Simulation summary

| formula | symmetry | case | theory | remark | highest optical phonon frequency at Γ [cm^-1] | experimental value |
|---|---|---|---|---|---|---|
| YbPdAu4 | #216 | - | MACE-MPA-0 (machine-learned potential) | without LO-TO splitting | 218 | - |
| AgNCO | #63 | +1.6% equibiaxial strain in (010) | HSE06+D3 | doubtful: it relaxed to a cell whose proportions differ from the given one's by over 8%; without LO-TO splitting | 2283 | - |
| RuAsO4 | #109 | - | PBEsol | without LO-TO splitting | 759 | - |
| Sc2S3 | Immm | on the lattice of Sc2Se3 | LDA | without LO-TO splitting | 306 | - |
| MgSnO2 | #107 | +0.5% equibiaxial strain in (100) | PET-OMat-S+D3(BJ) (machine-learned potential) | without LO-TO splitting | 568 | - |
| Sr2ThLi2S5 | #12 | - | HSE06 | without LO-TO splitting | 396 | - |
| FrCsAgScCl6 | #216 | - | PET-MAD-S 1.6 (machine-learned potential) | without LO-TO splitting | 291 | - |
| V3SnN | #221 | - | r2SCAN | without LO-TO splitting | 616 | - |
| K4Na2AsP | #187 | - | SevenNet-l3i5 (machine-learned potential) | without LO-TO splitting | 168 | - |
| Fr6H2BrCl3 | #8 | +3% equibiaxial strain in (100) | r2SCAN | without LO-TO splitting | 517 | - |
| calcium nitride | #12 | - | PBEsol | without LO-TO splitting | 529 | - |
| InGdPtGe2 | #119 | - | PBEsol | without LO-TO splitting | 241 | - |
| Ir2CuZn | #12 | - | r2SCAN | without LO-TO splitting | 252 | - |
| barium disilicide | #191 | -1% uniaxial deformation along [11-20] | HSE06 | without LO-TO splitting | 449 | BaSi2 (orthorhombic, Pnma): highest zone-centre phonon = 486 cm⁻¹ (film, Raman microscopy) |
| Co4NiPd3Si4 | #121 | keeping the Pt4NiPd3Si4 lattice | PBEsol | without LO-TO splitting | 377 | - |
| CrB-type niobium monoboride | #63 | +1.6% (001) biaxial strain, out-of-plane dimension fixed | PBEsol | without LO-TO splitting | 616 | - |
| Ca2AgAuO4 | #12 | - | r2SCAN | without LO-TO splitting | 522 | - |
| ZrVGa | I4/mmm | - | r2SCAN | without LO-TO splitting | 267 | - |
| double perovskite MgLa2GeO6 | - | at a pressure of 20 GPa | PBE0 | without LO-TO splitting | 847 | - |
| GaSCl | #11 | keeping the AlSCl lattice | HSE06+D3 | without LO-TO splitting | 445 | - |
| MgMoN2 | #194 | - | r2SCAN | without LO-TO splitting | 794 | - |
| RbKCdTe2 | #119 | - | PBEsol | without LO-TO splitting | 202 | - |
| Al2NP | #26 | - | PET-MAD-S 1.6+D3(BJ) (machine-learned potential) | without LO-TO splitting | 669 | - |
| BaPd2Zn | R-3m | - | PBEsol | without LO-TO splitting | 205 | - |
| La3YO6 | #156 | - | HSE06 | without LO-TO splitting | 549 | - |
| ZrTi2NbN4 | P4/mmm | - | PBEsol | without LO-TO splitting | 636 | - |
| Ti4N3 | Cmmm | -1.5% uniaxial strain along [010] | PBEsol | without LO-TO splitting | 656 | - |
| BaGa2SiN4 | #121 | - | PET-MAD-S 1.6 (machine-learned potential) | without LO-TO splitting | 806 | - |
| MnCoNiMg | #216 | - | PET-OMat-S (machine-learned potential) | without LO-TO splitting | 342 | - |
| barium zincate | #152 | -1% uniaxial deformation along [1-100] | PBEsol | without LO-TO splitting | 621 | - |
| zircon-type hafnium silicate | - | - | r2SCAN | without LO-TO splitting | 1026 | highest zone-centre phonon = 1018 cm⁻¹ (Raman spectroscopy) |
| Al2PbBr6 | #146 | keeping the Ga2PbBr6 lattice | rVV10 | without LO-TO splitting | 461 | - |